DFT results

With HSE06 hybrid DFT, we obtain for orthorhombic ZrGeTe4 (Cmc21, no. 36) a theoretical band gap of 0.65 eV. Measurements on ZrGeTe4 (Cmc21) find a band gap of 0.5 eV (photoresponse onset).

Calculations on CaZn4Te5 (P3m1) with G0W0 with spin-orbit coupling yield a theoretical band gap of 2.03 eV.

Calculations on the (1 0 1) surface plane of monoclinic Cu2PdTe6 (P21/c, no. 14) with r²SCAN+rVV10 yield a work function of 4.82 eV.

With r2SCAN meta-GGA, we obtain for monoclinic K2SrZn2O4 (C2/m, no. 12) a bulk modulus of 59 GPa.